First-principles data

With PBEsol, we obtain for NiCrCaAs2 (space group I-4m2) (spins 120° spiral) a density of states within about 0.4 eV of the Fermi level of 0.718 states/eV per atom and a largest spin moment on one atom of 1.077 μB.
Calculations on SnGe4Pb (space group P3m1) with PET-OMAD-S (machine-learned potential) yield a lowest optical phonon at the zone centre (negative if imaginary) of 27.19 cm⁻¹.
In experiments on FeGe2 (I4/mcm), the band gap is 0 eV (metallic, no gap). With HSE06, we obtain for FeGe2 (space group P4/mmm) (no spin) a computed band gap of 0.00 eV.
With HSE06, we obtain for Hf3KO2 (space group Immm) a density of states within about 0.4 eV of the Fermi level of 0.392 states/eV per atom.
Calculations on CoMn2Cr (space group Fm-3m) with LDA (VWN) (remark: doubtful) yield a net moment of 1.23 μB/atom.
With HSE06, we obtain for LiCa2AgCl6 (space group R3) a volume of 25.0 Å³/atom.
Calculations on GeSeS (space group P2/m) (on the lattice of PbSeS) with HSE06 yield a computed band gap of 0.92 eV.
Calculations on Ti3Fe4Si (space group Im-3m) (at 15 GPa) with HSE06 yield a computed band gap of 0.00 eV.
With rev-vdW-DF2, we obtain for WTiZrHfS8 (space group P2/m) a reflectance at 589 nm of 36.67 %, a refractive index at 589 nm of 2.411, an extinction coefficient at 589 nm of 1.896, a refractive index at 193 nm of 1.946 and an extinction coefficient at 193 nm of 1.921.
With PET-OMat-S+D3(BJ) (machine-learned potential), we obtain for ordered W0.5Mo0.5S1.25Te0.75 (space group P3m1) (-2.4% uniaxial strain along [11-20], other dimensions held) an energy relative to the unstrained cell of 6.922 meV/atom and a uniaxial stress, positive in tension of -4.774 GPa.
With MS2, we obtain for Ag2InAsTe4 (space group I-4) (remark: doubtful: it includes the strain energy of another functional's geometry) an energy of formation of -0.02 eV/atom.
With MS-B86bl, we obtain for TiHfN2O (space group I4mm) a hole mass (harmonic mean over directions) of 0.541 m_e.
Calculations on AlCu5NiRu (space group Pmm2) (at 2 GPa) with MACE-MPA-0 (machine-learned potential) yield a volume of 12.2 Å³/atom.
Calculations on Pd2Co3Fe3 (space group Fmmm) with r²SCAN (remark: doubtful: it relaxed to a cell whose proportions differ from the given one's by over 8%) yield an energy of formation of -0.04 eV/atom.
Calculations on ordered Mo0.25W0.75Te2 (space group Cm) with r2SCAN+D3(BJ) yield a volume of 26.0 Å³/atom.
Calculations on ordered Hf0.5Zr1.5MoSi2 (space group Imma) with r²SCAN yield a density of 7.396 g/cm³, a mean distance to the nearest neighbour of 2.558 Å, a lattice constant a of 7.568 Å, a lattice constant b of 9.480 Å and a lattice constant c of 9.469 Å.
Experimentally, unstrained Nb2O5 (orthorhombic, Pbam) has a band gap of 3.5 eV. With HSE06, we obtain for M-Nb2O5 (+2% uniaxial strain along [110], other dimensions held) a computed smallest direct gap of 3.543 eV, an energy relative to the unstrained cell of 5.025 meV/atom and a uniaxial stress, positive in tension of 5.338 GPa.
Calculations on ordered FrNa0.5Li0.5S (space group P-4m2) with r²SCAN yield a hole mass (harmonic mean over directions) of 1.394 m_e.
Calculations on YLi2NaP2 (space group P-3m1) with PBEsol yield an elastic Debye temperature of 498.8 K.
Calculations on hexagonal La2O3 (+2.4% shear strain between [0001] and [1-100]) with PET-OMAD-S (machine-learned potential) (remark: doubtful: it relaxed to a cell whose proportions differ from the given one's by over 8%) yield an energy relative to the unstrained cell of 2.110 meV/atom and a shear stress of 1.606 GPa.
With DD-r2SCANH, we obtain for Pb3CaGe2O8 (space group C2) (+1% uniaxial strain along [010], other dimensions held) a computed band gap of 4.83 eV.
With LDA, we obtain for CoCr3 (space group Pm-3n) a net moment of 0.00 μB/atom.
With LDA, we obtain for PbIrBaO6 (space group P312) a density of states within about 0.2 eV of the Fermi level of 0.883 states/eV per atom and a largest spin moment on one atom of 0.000 μB.
With HSE06, we obtain for WPO4 (space group Cmcm) (at 15 GPa) (remark: doubtful: a missing or small moment may come from starting with too little spin, or none) a computed band gap of 0.00 eV.